Calculated properties

When Ti3CN2 (P-3m1) is calculated with PET-MAD-S 1.6 (machine-learned potential), the isotropic shear modulus μ (Hill approximation) is 165.9 GPa, the Hill-averaged Young's modulus is 408.2 GPa, the C11 is 466.3 GPa, the C12 is 139.7 GPa, the C13 is 155.3 GPa and the C33 is 433.4 GPa.
When LuAl3 (P63/mmc) is calculated with MACE-MPA-0 (machine-learned potential), the isotropic shear modulus μ (Hill approximation) is 31.15 GPa, the Hill-averaged Young's modulus is 82.10 GPa, the C11 is 92.36 GPa, the C12 is 54.06 GPa, the C13 is 65.46 GPa and the C33 is 144.8 GPa.
We ran PET-OMat-S (machine-learned potential) on NbCrAlC (P-6m2, #187) and found that its isotropic shear modulus μ (Hill approximation) is 102.5 GPa, its Hill-averaged Young's modulus is 252.1 GPa, its C11 is 283.1 GPa, its C12 is 86.78 GPa, its C13 is 99.47 GPa and its C33 is 261.2 GPa.
We ran LDA on ordered In₀.₂Ga₀.₄Al₀.₄As (R3m, #160) and found that its isotropic shear modulus μ (Hill approximation) is 38.94 GPa, its Hill-averaged Young's modulus is 98.75 GPa, its C11 is 129.0 GPa, its C12 is 44.36 GPa and its C13 is 37.43 GPa.
When ordered InP₀.₂₅As₀.₇₅ (Pmm2, #25) is calculated with GFN1-xTB (tight binding), the isotropic shear modulus μ (Hill approximation) is 15.22 GPa, the Hill-averaged Young's modulus is 41.88 GPa, the ν (Hill average) is 0.376, the Vickers hardness predicted by an empirical model is 2.298 GPa, the speed of sound (longitudinal, polycrystalline) is 3.777 km/s and the polycrystalline transverse sound velocity is 1.685 km/s.
When zinc-blende InAs (F-43m) is calculated with PET-OMat-S (machine-learned potential), the isotropic shear modulus μ (Hill approximation) is 26.13 GPa, the Hill-averaged Young's modulus is 66.55 GPa, the C11 is 72.16 GPa, the C12 is 37.37 GPa, the C44 is 34.33 GPa and the ν (Hill average) is 0.274. Experiment gives it a shear modulus of 28 GPa, a Young's modulus of 74 GPa, a C11 of 83.3 GPa, a C12 of 45.26 GPa (zincblende, 298 K, n-type, ultrasound), a C44 of 39.59 GPa (zinc blende, 300 K) and a Poisson's ratio of 0.282 (isotropic average of measured elastic constants).
We ran MACE-MPA-0 (machine-learned potential) on ordered Mg₀.₅Zn₀.₅Al₂O₄ (F-43m, #216) and found that its isotropic shear modulus μ (Hill approximation) is 98.86 GPa, its Hill-averaged Young's modulus is 253.1 GPa, its maximum phonon frequency at Γ (simulation cell) is 726.6 cm^-1, its energy of mixing ΔE_mix (reference states: MgAl₂O₄ and ZnAl₂O₄, both in space group Fd-3m) is -3.490 meV atom⁻¹, its ν (Hill average) is 0.280 and its speed of sound (longitudinal, polycrystalline) is 9.033 km/s.
When IrMoO₅ (Amm2, #38) is calculated with SevenNet-0 (machine-learned potential), the isotropic shear modulus μ (Hill approximation) is 41.38 GPa and the Hill-averaged Young's modulus is 115.1 GPa.
We ran PET-OMat-S (machine-learned potential) on ordered Mo₀.₅W₀.₅Si₂ (Cmmm, #65) and found that its isotropic shear modulus μ (Hill approximation) is 159.5 GPa, its Hill-averaged Young's modulus is 381.3 GPa, its maximum phonon frequency at Γ (simulation cell) is 427.6 cm^-1, its ν (Hill average) is 0.195, its speed of sound (longitudinal, polycrystalline) is 7.271 km/s and its polycrystalline transverse sound velocity is 4.474 km/s.
We ran PBE+D3(BJ) on Cd₄SO₃ (P-43m, #215) (remark: doubtful) and found that its isotropic shear modulus μ (Hill approximation) is 13.04 GPa, its Hill-averaged Young's modulus is 37.31 GPa, its ν (Hill average) is 0.431, its speed of sound (longitudinal, polycrystalline) is 4.249 km/s, its polycrystalline transverse sound velocity is 1.484 km/s and its Θ_D (elastic) is 189.6 K.
We ran MACE-MPA-0 (machine-learned potential) on ferrite (elemental iron) and found that its isotropic shear modulus μ (Hill approximation) is 98.90 GPa, its Hill-averaged Young's modulus is 255.5 GPa, its C11 is 292.3 GPa, its C12 is 160.6 GPa, its C44 is 129.9 GPa and its ν (Hill average) is 0.292. In the lab, Fe (Im-3m) shows a shear modulus of 80.26 GPa (alpha, bcc), a Young's modulus of 197 GPa (refined iron), a C11 of 237 GPa (α, single crystal), a C12 of 140 GPa (α, 298 K), a C44 of 116.5 GPa (single crystal, 298 K, adiabatic) and a Poisson's ratio of 0.28 (α, bcc).
When Ni6Cu2AgIn3 (P-6m2) is calculated with PET-OMat-S (machine-learned potential), the isotropic shear modulus μ (Hill approximation) is 40.54 GPa, the Hill-averaged Young's modulus is 108.5 GPa, the C11 is 172.9 GPa, the C12 is 97.40 GPa, the C13 is 63.44 GPa and the C33 is 210.4 GPa.
When ordered K₀.₅Na₁.₅Se (P-4m2, #115) is calculated with PBE, the isotropic shear modulus μ (Hill approximation) is 9.34 GPa, the Hill-averaged Young's modulus is 24.44 GPa and the energy of mixing ΔE_mix (reference states: K₂Se and Na₂Se, both in space group Fm-3m) is 35.69 meV atom⁻¹.
We ran EAM (force field) on CoNiCu (P3m1, #156) and found that its isotropic shear modulus μ (Hill approximation) is 70.31 GPa, its Hill-averaged Young's modulus is 183.2 GPa, its C11 is 275.9 GPa, its C12 is 108.6 GPa, its C13 is 82.74 GPa and its C33 is 291.1 GPa.
We ran LDA on ordered Mg₀.₅Zn₀.₅Cl₂ (C2/m, #12) and found that its isotropic shear modulus μ (Hill approximation) is 15.33 GPa and its Hill-averaged Young's modulus is 39.16 GPa.
We ran SevenNet-0 (machine-learned potential) on Na₈HfO₆ (R-3, #148) and found that its isotropic shear modulus μ (Hill approximation) is 27.26 GPa, its Hill-averaged Young's modulus is 71.23 GPa, its C11 is 105.6 GPa, its C12 is 58.01 GPa, its C13 is 40.33 GPa and its C33 is 76.87 GPa.
When CoNiGeSi (Pmn21) is calculated with PET-OMat-S (machine-learned potential), the isotropic shear modulus μ (Hill approximation) is 66.49 GPa, the Hill-averaged Young's modulus is 175.4 GPa, the ν (Hill average) is 0.319, the speed of sound (longitudinal, polycrystalline) is 5.914 km/s, the polycrystalline transverse sound velocity is 3.050 km/s and the Θ_D (elastic) is 436.0 K.
When ordered Hg₀.₂₅Zn₀.₇₅Te₀.₅Se₀.₅ (Cm, #8) is calculated with PET-MAD-S 1.6 (machine-learned potential), the isotropic shear modulus μ (Hill approximation) is 20.96 GPa, the Hill-averaged Young's modulus is 55.06 GPa, the maximum phonon frequency at Γ (simulation cell) is 194.6 cm^-1, the energy of mixing ΔE_mix (reference states: HgZn₃Se₄ and HgZn₃Te₄, both in space group Cm) is 26.17 meV atom⁻¹, the ν (Hill average) is 0.314 and the speed of sound (longitudinal, polycrystalline) is 3.534 km/s.
When vanadium(V) oxide arsenate (P-1, #2) is calculated with MACE-MPA-0+D3(BJ) (machine-learned potential) (remark: doubtful: it relaxed to a cell whose proportions differ from the given one's by over 8%), the isotropic shear modulus μ (Hill approximation) is 11.44 GPa, the Hill-averaged Young's modulus is 27.74 GPa and the ν (Hill average) is 0.213.
We ran PET-OMAD-S (machine-learned potential) on Cs₃TlPb₄Br₁₂ (Pm, #6) and found that its isotropic shear modulus μ (Hill approximation) is 6.54 GPa, its Hill-averaged Young's modulus is 17.17 GPa, its maximum phonon frequency at Γ (simulation cell) is 143.3 cm^-1, its ν (Hill average) is 0.312, its speed of sound (longitudinal, polycrystalline) is 2.072 km/s and its polycrystalline transverse sound velocity is 1.083 km/s.
When Y₄P₃N (Pm-3m, #221) is calculated with PET-OMat-S (machine-learned potential), the isotropic shear modulus μ (Hill approximation) is 60.83 GPa, the Hill-averaged Young's modulus is 149.0 GPa, the maximum phonon frequency at Γ (simulation cell) is 309.5 cm^-1, the ν (Hill average) is 0.225, the speed of sound (longitudinal, polycrystalline) is 6.122 km/s and the polycrystalline transverse sound velocity is 3.648 km/s.
When NbVN2 (P3m1) is calculated with PET-OMat-S (machine-learned potential), the isotropic shear modulus μ (Hill approximation) is 30.19 GPa, the Hill-averaged Young's modulus is 86.53 GPa, the C11 is 244.8 GPa, the C12 is 188.7 GPa, the C13 is 200.3 GPa and the C33 is 295.0 GPa.
When SnPbSi₂Ge₄ (Fmm2, #42) is calculated with PET-OMAD-S (machine-learned potential), the isotropic shear modulus μ (Hill approximation) is 28.46 GPa, the Hill-averaged Young's modulus is 73.17 GPa, the maximum phonon frequency at Γ (simulation cell) is 349.7 cm^-1 and the energy of mixing ΔE_mix (reference states: SnSiGe₂ and PbSiGe₂, both in space group Pmm2) is 0.394 meV atom⁻¹.
When Cd2Hg3Se2Te3 (Cm) is calculated with PBE, the isotropic shear modulus μ (Hill approximation) is 13.48 GPa, the Hill-averaged Young's modulus is 36.12 GPa, the ν (Hill average) is 0.339, the speed of sound (longitudinal, polycrystalline) is 2.878 km/s, the polycrystalline transverse sound velocity is 1.419 km/s and the Θ_D (elastic) is 146.6 K.
We ran EAM (force field) on TiMo₂ (P2₁/m, #11) and found that its isotropic shear modulus μ (Hill approximation) is 87.44 GPa and its Hill-averaged Young's modulus is 227.1 GPa.
When ordered Cd₀.₂₅Hg₀.₂₅Zn₀.₅Se₀.₂₅S₀.₇₅ (Pm, #6) is calculated with Stillinger-Weber (force field), the isotropic shear modulus μ (Hill approximation) is 29.44 GPa, the Hill-averaged Young's modulus is 77.72 GPa, the maximum phonon frequency at Γ (simulation cell) is 434.2 cm^-1 and the energy of mixing ΔE_mix (reference states: CdHgZn₂S₄ and CdHgZn₂Se₄, both in space group Pm) is 12.98 meV atom⁻¹.
We ran PET-OMat-S+D3(BJ) (machine-learned potential) on In8Al4P10SbAs (Cm) and found that its isotropic shear modulus μ (Hill approximation) is 33.18 GPa, its Hill-averaged Young's modulus is 85.48 GPa, its maximum phonon frequency at Γ (simulation cell) is 429.6 cm^-1 and its energy of mixing ΔE_mix (reference states: In₄Al₂P₅As and In₄Al₂P₅Sb, both in space group Pm) is 1.434 meV atom⁻¹.
We ran LDA on YSc2AlN4 (Pmmm) and found that its isotropic shear modulus μ (Hill approximation) is 146.6 GPa, its Hill-averaged Young's modulus is 358.9 GPa, its maximum phonon frequency at Γ (simulation cell) is 650.5 cm^-1, its ν (Hill average) is 0.224, its speed of sound (longitudinal, polycrystalline) is 9.170 km/s and its polycrystalline transverse sound velocity is 5.468 km/s.
We ran SevenNet-l3i5 (machine-learned potential) on Au2AgPd5In2 (Pm) and found that its isotropic shear modulus μ (Hill approximation) is 30.29 GPa, its Hill-averaged Young's modulus is 83.29 GPa, its maximum phonon frequency at Γ (simulation cell) is 190.0 cm^-1, its energy of mixing ΔE_mix (reference states: AuAg₃In and AuPd₃In, both in space group R3m) is -43.95 meV atom⁻¹, its ν (Hill average) is 0.375 and its speed of sound (longitudinal, polycrystalline) is 3.559 km/s.
We ran SevenNet-l3i5 (machine-learned potential) on Fe₃Co₂Ni₃ (P-4m2, #115) and found that its isotropic shear modulus μ (Hill approximation) is 82.36 GPa, its Hill-averaged Young's modulus is 217.2 GPa, its C11 is 235.9 GPa, its C12 is 178.0 GPa, its C13 is 170.1 GPa and its C33 is 298.3 GPa.
When Ag5CuSn2 (Pm) is calculated with MACE-MPA-0 (machine-learned potential), the isotropic shear modulus μ (Hill approximation) is 17.29 GPa, the Hill-averaged Young's modulus is 47.80 GPa and the ν (Hill average) is 0.383.
When SnCaZn₂Hf₄O₁₂ (Immm, #71) is calculated with SevenNet-l3i5 (machine-learned potential), the isotropic shear modulus μ (Hill approximation) is 76.60 GPa, the Hill-averaged Young's modulus is 200.5 GPa, the maximum phonon frequency at Γ (simulation cell) is 755.7 cm^-1, the ν (Hill average) is 0.309, the speed of sound (longitudinal, polycrystalline) is 5.914 km/s and the polycrystalline transverse sound velocity is 3.112 km/s.